CoAg6 (space group R-3m) by PBEsol -> mass density 10.60 g/cm3, nearest-neighbor distance averaged over all atoms 2.753 angstrom, cell parameter a 2.808 angstrom, c lattice constant 48.57 angstrom, average nearest-neighbor distance at the 12-coordinate Ag site 2.829 angstrom
TaPt2S2Se4 (space group P3m1), +1% uniaxial strain along [11-20] by MS-B86bl -> N(E) within ~0.2 eV of EF 0.253 states/eV per atom
LaAu2Hg2 (space group I4/mmm) by PBEsol+D3(BJ) -> N(E) within ~0.2 eV of EF 0.507 states/eV per atom
tin selenide (space group P2_1/m), -1% uniaxial strain along [100] by vdW-DF-C09 -> effective mass of electrons 0.21 m_e
BiCo2F9 (space group P321) by rSCAN -> calculated VBM–CBM gap 0.0 eV
Al2In2PAsSb2 (space group Amm2) by MS1 -> mean atomic volume 28 Å³/atom
Na2MnSiSe4 (space group P-4), -0.5% biaxial strain in the (100) plane by PBEsol -> largest local spin magnetic moment μ_spin 4.029 μ_B, strain energy 0.256 meV per atom, ⟨σ∥⟩ (tension positive) -0.214 GPa
Sr2Mn3Sb2O2 (space group I4/mmm), spins alternating (100) planes by r2SCAN -> N(E) within ~0.4 eV of EF 0.262 states/eV per atom, largest local spin magnetic moment μ_spin 4.348 μ_B, E − EFM (FM-initialized reference) -245.9 meV per Mn atom [expt.: Sr2Mn3Sb2O2 (I4/mmm): ordered moment = 4.2 μB (for Mn, neutron powder diffraction)]
K2BiRuO6 (space group Fm-3m), on the lattice of K2NbRuO6 by PBEsol -> compression modulus 202 GPa
delta-AuSn (space group P6_3/mmc) by r2SCAN -> N(E) within ~0.2 eV of EF 0.311 states/eV per atom, average Fermi velocity 11.87 10⁵ m/s, Voigt–Reuss–Hill shear modulus 22.83 GPa, Hill-averaged Young's modulus 62.92 GPa, C11 108.3 GPa, C12 78.58 GPa [expt.: Young's modulus = 71 GPa (δ, polycrystal, resonance)]
ordered ScP0.5As0.5 (space group R-3m) by HSE06 -> calculated VBM–CBM gap 0.0 eV
Sc5Pt4Li (space group P4/mmm), -1.6% biaxial strain in the (001) plane by PET-OMAD-S (machine-learned potential) -> strain energy 3.640 meV per atom, ⟨σ∥⟩ (tension positive) -1.959 GPa